Simulation summary

r2SCAN run on strontium metatantalate (space group Pnma) finished: fraction of the positive contribution to thermal expansion canceled by modes with negative Grüneisen parameters at 300 K (r2SCAN) = 0.00 %, direction-averaged CLTE at 300 K (full QHA with r2SCAN) = 7.4 10⁻⁶/K, r2SCAN thermal pressure coefficient between 300 and 1000 K = 3.30 MPa/K
DD-r2SCANH with spin-orbit coupling run on Pb4Hf3TiO12 (space group Pm) finished: calculated bandgap energy = 4.17 eV
r2SCAN run on Mn3Ir5 (space group Cmmm), (221) slab finished: specific surface energy = 2.26 J/m2
r2SCAN run on HgTi3N2 (space group P6_3/mmc) finished: G = 111 GPa, Young modulus = 277 GPa
r2SCAN's bands fitted to HSE06's (with spin-orbit coupling) run on MgGeP2 (space group I-42d), temperature: 300, bands: hse06, carriers: holes, doping: 19 finished: E_CBM − E_VBM of the bands used (HSE06+SOC) = 2.11 eV
r2SCAN, from the Fermi surface run on L21 Ni2ZrAl finished: mean plasma energy ħω_p = 4.57 eV
r2SCAN run on CaPt6P2 (space group Pa-3) finished: ρ = 13.93 g/cc, energy relative to competing phases = -12 meV per atom, atomization energy per atom = 5.51 eV per atom, DOS(E_F) = 0.33 per eV per atom
HSE06 run on CsDyBeTe3 (space group Cmcm) (remark: 4f levels left out) finished: calculated bandgap energy = 2.02 eV
linear response in r2SCAN run on LaZnGa3 (space group I4mm), spin-orbit: if heavy finished: electron-phonon mass enhancement parameter λ = 0.33
HSE06, on the structure from r2SCAN+U, of the electrons alone, at long wavelengths run on tephroite (dimanganese silicate) finished: birefringence Δn = 0.041, refractive index = 1.802 [measured: size of the birefringence 0.0423 (at 589 nm, immersion), refractive index 1.786 (tephroite, at 589 nm)]
r2SCAN+rVV10 run on ZnIn2GeP4 (space group I-42m) finished: lattice contribution to the thermal conductivity at 300 K, maximized over direction (Boltzmann equation, r2SCAN functional) = 29.44 W m⁻¹ K⁻¹
r2SCAN run on Mg2GaPN4 (space group Pmn2_1) finished: low-frequency dielectric constant = 8.7
r2SCAN run on FeRh3Al4 (space group P4/mmm) finished: G = 111 GPa, Young modulus = 279 GPa
r2SCAN+rVV10 run on chalcopyrite CdGeAs2 (space group I-42d) finished: κ_lat along the a axis at 300 K from the phonon Boltzmann equation in r2SCAN = 7.04 W m⁻¹ K⁻¹, lattice thermal cond. κ_latt ∥ b (T = 300 K, r2SCAN, Boltzmann eq.) = 7.04 W m⁻¹ K⁻¹, phonon thermal conductivity along the c axis at 300 K from r2SCAN Boltzmann transport calculations = 7.07 W m⁻¹ K⁻¹, MFP below which phonons contribute 50% of κ_lat at 300 K (r²SCAN, BTE) = 233.7 nm, average lattice thermal conductivity κ_L at 300 K without isotope scattering (Boltzmann transport equation, r2SCAN) = 7.13 W m⁻¹ K⁻¹, four-phonon contribution to the total scattering rate of heat-carrying phonons at 300 K (BTE, r2SCAN) = 14.5 % [measured: thermal conductivity 4.18 W/(m K) (single crystal, in the basal plane), thermal conductivity 4.2 W/(m K) (298 K)]
r2SCAN+U run on Mn2FeWO6 (space group P1) finished: ρ = 6.53 g/cc, energy relative to competing phases = 33 meV per atom
r2SCAN, with independent particles run on Ca2TiRuO6 (space group P21/c), gap: HSE06, wavelength: 365, period: 100, width: 30, height: 150 finished: optical constant n of the film at a wavelength of 365 nm = 2.42, 365 nm k value of the film = 1.05